Experiment gives TiO2 (P21/c) a volume of 8.68 Å³/atom (diffraction). According to DFT-PBE, baddeleyite-type titanium(IV) oxide has a mean atomic volume of 10.0 Å^3/atom.
At the PET-MAD-S 1.6 (machine-learned potential) level, TaWMo3P5 (P3m1) shows an elastic modulus C44 of 150.5 GPa.
As measured, Ca (Fm-3m) at ambient pressure has a volume of 43.63 Å³/atom (299 K, diffraction). At the DFT-PBE level, fcc calcium metal (4 GPa) shows a mean atomic volume of 35.4 Å^3/atom.
According to DFT (LDA), ordered Cd0.5Zn0.5S (#156) (+1% equibiaxial strain in (0001), other strain components zero) has a CBM effective mass of 0.13 m_0.
According to PBE0@PBE, HfSnS3Se (P3m1) has a computed band-gap energy of 1.86 eV.
As measured, BiTeBr (ambient-pressure layered phase, BiTeI type, P3m1) has a highest zone-centre phonon of 152 cm⁻¹ (single crystal, 300 K, Raman spectroscopy). At the rVV10 level, bismuth tellurium bromide (BiTeBr) (#62) (remark: without LO-TO splitting) shows a highest phonon wavenumber at q = 0 (without LO–TO splitting) of 144 1/cm.
At the LAK level, the Nb-Bi compound NbBi (#109) shows a bulk modulus of 99 GPa.
According to PBE+U, Ag2 F1 Fe1 O2 (#12) has a total magnetic moment per atom of 0.00 Bohr magnetons per atom.
According to PET-OMAD-S+D3(BJ) (machine-learned potential), ZnSiN2 (R3m) (at 6 GPa) has a mean atomic volume of 10.0 Å^3/atom.
According to DFT (LDA), C1 O6 Si2 (#21) has a computed min. direct gap of 7.467 eV.
According to PBE+D3(BJ), Hg1 Pb1 Se1 Te1 (#186) (remark: without LO-TO splitting) has a highest phonon wavenumber at q = 0 (without LO–TO splitting) of 158 1/cm.
According to MACE-MPA-0 (machine-learned potential), LiLaAg4Ge4 (lithium lanthanum silver germanide) (#99) has a formation energy of -0.16 eV atom⁻¹.
According to MACE-MPA-0 (machine-learned potential), GaB3N2P2 (Pmm2) (remark: doubtful: it includes the strain energy of another functional's geometry) has a formation energy of -0.05 eV atom⁻¹.
At the DFT-PBEsol level, ordered Hf0.5Zr0.5SiO4 (#82) (uniaxially strained by +2% along [001], zero transverse strain) shows a computed band-gap energy of 4.30 eV.
In experiments on PbTiO3 (P4mm), the volume is 12.67 Å³/atom (158 K, diffraction). According to DFT-PBEsol, lead(II) titanate (PbTiO3) (#155) has a mean atomic volume of 13.4 Å^3/atom.
According to DFT-PBEsol, IrNiSi (F-43m) (on the lattice of CoNiSi) has a total magnetic moment per atom of 0.00 Bohr magnetons per atom.
According to DFT (LDA), a freestanding sheet of Ga1 Hg1 S1 Se1 (in-plane strain: -1%, biaxial) has a computed band-gap energy of 0.00 eV.
According to AM05, TiTaVN3 (titanium tantalum vanadium nitride) (#44) has a mean atomic volume of 9.5 Å^3/atom.
Experimentally, GeO2 (P42/mnm) has a band gap of 4.68 eV (rutile). At the HSE06@PBE level, rutile GeO2 (P42/mnm) shows a computed min. direct gap of 3.414 eV.
According to rVV10, ZrSnS4 (zirconium tin sulfide) (#164) has a mean atomic volume of 23.3 Å^3/atom.
At the PET-OMAD-S (machine-learned potential) level, Sn2ZnSe3 (tin zinc selenide) (#164) shows a shear modulus (VRH average) of 20.70 GPa, a Young's modulus E in the Hill approximation of 55.45 GPa, an elastic modulus C11 of 74.42 GPa, an elastic modulus C12 of 43.47 GPa, an elastic modulus C13 of 47.30 GPa and an elastic modulus C33 of 99.33 GPa.
At the PBE+U level, Rb2CuV2O7 (rubidium copper vanadium oxide) (#9) shows a mean atomic volume of 20.4 Å^3/atom.
According to hybrid DFT (HSE06), RbAgSe (rubidium silver selenide) (#139) has a computed band-gap energy of 2.35 eV.
According to DFT (LDA), Ca2HfSnO6 (calcium hafnium tin oxide) (#12) has an elastic Debye temperature θ_D of 538.9 K.
Experiment gives Sr2MoO4 (I4/mmm) a = 3.92, c = 12.84 Å (K2MgF4 type). At the DFT-PBEsol level, layered perovskite Sr2MoO4 (#139) shows a unit cell dimension a of 3.873 angstrom, a lattice parameter c of 12.80 angstrom, a theoretical density of 5.798 g/cm3 and an avg. NN distance r_NN of 2.114 angstrom.
At the SevenNet-0 (machine-learned potential) level, YSc6InN8 (yttrium scandium indium nitride) (#12) shows a shear modulus (VRH average) of 100.8 GPa and a Young's modulus E in the Hill approximation of 257.7 GPa.
According to DFT-PBEsol, Al1 As2 Ga2 N1 (#156) has a DOS within ~0.2 eV of E_F of 0.107 states/eV per atom.
According to DFT-PBEsol, a freestanding sheet of molybdenum(IV) selenide (MoSe2) (uniaxial Δa/a_0 = +1%, with a the shortest lattice vector) has a frequency of the lowest Γ-point optical mode (negative values denote imaginary frequencies) of 167.2 1/cm.
At the DFT-PBEsol level, the Mn-Co-Ga-Sn compound Mn3Co6Ga2Sn (#164) shows a theoretical density of 9.156 g/cm3, an avg. NN distance r_NN of 2.428 angstrom, a unit cell dimension a of 4.044 angstrom, a lattice parameter c of 9.942 angstrom and a Sn-site bond length averaged over the 8 nearest neighbours of 2.523 angstrom.
According to GFN1-xTB (tight binding), Al6P5As (P3m1) (+2% biaxial strain in the (0001) plane, other dimensions held) has a strain energy per atom of 8.132 meV/atom and a direction-averaged in-plane stress σ_ip (positive for tension) of 2.880 GPa.
According to LCBOP (force field), a sheet of C (+3.2% biaxial strain in its plane) (remark: without LO-TO splitting) has a highest phonon wavenumber at q = 0 (without LO–TO splitting) of 1293 1/cm.
In the lab, Al (Fm-3m) shows a volume of 16.60 Å³/atom (diffraction). At the DFT (r2SCAN) level, Al (Fm-3m) shows a mean atomic volume of 15.9 Å^3/atom.